Calculated properties

HSE gives BiIn2Sb [#99] an average volume per atom of 30 Å3/atom. HSE predicts that TiLi2K2S4 [#21] has an average volume per atom of 24 Å3/atom. PET-OMat-S (machine-learned potential) predicts that Nb3Ti2Mo [Amm2] has an average volume per atom of 17 Å3/atom. rVV10 predicts that Ge2Sb2Se5 [#160] has an average volume per atom of 27 Å3/atom. PET-MAD-S 1.6 (machine-learned potential) gives Ag2InGaSe4 [I-4] an average volume per atom of 26 Å3/atom. MACE-MPA-0 (machine-learned potential) predicts that V2Hf2CN2 [#44] has an average volume per atom of 12 Å3/atom. r²SCAN gives ZrSi2-type hafnium digermanide (-0.75% isotropic strain within the (001) plane) an average volume per atom of 18 Å3/atom. Experimentally, unstrained HfGe2 (Cmcm) has a volume of 18.03 Å³/atom (diffraction). HSE gives PtCa2O4 [#55] an average volume per atom of 12 Å3/atom. GGA-PBEsol gives Hf3SeS2 [#63] an average volume per atom of 17 Å3/atom. MACE-MPA-0 (machine-learned potential) gives PtZrGe [#189] an average volume per atom of 18 Å3/atom. In the lab, PtZrGe (Pnma) shows a volume of 16.91 Å³/atom (295 K, diffraction). LDA gives AlGa2P2As [#119] (-2.25% isotropic strain within the (001) plane) an average volume per atom of 20 Å3/atom. HSE predicts that Al2AsSb [P3m1] has an average volume per atom of 26 Å3/atom.